Computed values

cubic Se1 Te3 Zn4 (space group P-43m, no. 215) | Stillinger-Weber (force field) | average volume per atom: 27 Å^3/atom
trigonal Al3 Ga2 In1 N6 (space group P31m, no. 157) | r2SCAN | average volume per atom: 12 Å^3/atom
rock salt ScN | PBEsol | average volume per atom: 11 Å^3/atom; vs experiment: volume 11.39 Å³/atom (diffraction)
rhombohedral Ru1 Si1 (space group R-3m, no. 166) | PET-OMAD-S (machine-learned potential) | average volume per atom: 12 Å^3/atom
ZrSnS4 (space group P2/m) | r²SCAN+D3(BJ) | average volume per atom: 23 Å^3/atom
rhombohedral Ag1 Al1 (space group R-3m, no. 166) | PBE | average volume per atom: 17 Å^3/atom; vs experiment: volume 17.18 Å³/atom (diffraction)
monoclinic As1 Ga5 P4 (space group Cm, no. 8) | PBE | average volume per atom: 21 Å^3/atom
CsRbCd8As6 (space group P2/m) | PBEsol | average volume per atom: 27 Å^3/atom
monoclinic O8 Si1 Sn3 (space group C2, no. 5) | PBEsol | average volume per atom: 13 Å^3/atom
orthorhombic Al1 Co2 Ir1 (space group Immm, no. 71) | PBEsol | average volume per atom: 12 Å^3/atom
rhombohedral Al2 N1 P1 (space group R3m, no. 160) | PBE | average volume per atom: 15 Å^3/atom
WGeSi (space group I4mm) | PBEsol | average volume per atom: 14 Å^3/atom
orthorhombic Ir1 Nb1 Si1 (space group Pnma, no. 62) | PBEsol | average volume per atom: 15 Å^3/atom; vs experiment: volume 14.76 Å³/atom (diffraction)
In2AlPAs2 (space group Cm) | PBE | average volume per atom: 27 Å^3/atom
orthorhombic Mo4 W1 (space group Fmmm, no. 69) | PET-OMAD-S (machine-learned potential) | average volume per atom: 15 Å^3/atom
Hg2TeSe (space group P-4m2) | PBE | average volume per atom: 34 Å^3/atom
monoclinic Ba2 S1 Se3 (space group Pc, no. 7) | LDA | average volume per atom: 30 Å^3/atom
rhombohedral C2 Ti1 W1 (space group R-3m, no. 166) | PBEsol | average volume per atom: 10 Å^3/atom
CoNiAl2 (space group P21) | PBEsol | average volume per atom: 12 Å^3/atom
monoclinic Ge8 Si1 Sn1 (space group Cm, no. 8) | r2SCAN | average volume per atom: 24 Å^3/atom
HfTi2VO8 (space group Cm) | PBE | average volume per atom: 13 Å^3/atom
MgZnO2 (space group Cmmm) | PBEsol+U | average volume per atom: 12 Å^3/atom
beta-GaN | LAK | average volume per atom: 12 Å^3/atom; vs experiment: GaN (P63mc): volume 11.52 Å³/atom (diffraction)
tetragonal O6 Pb2 Ti1 Zr1 (space group I4mm, no. 107) | PBE | average volume per atom: 14 Å^3/atom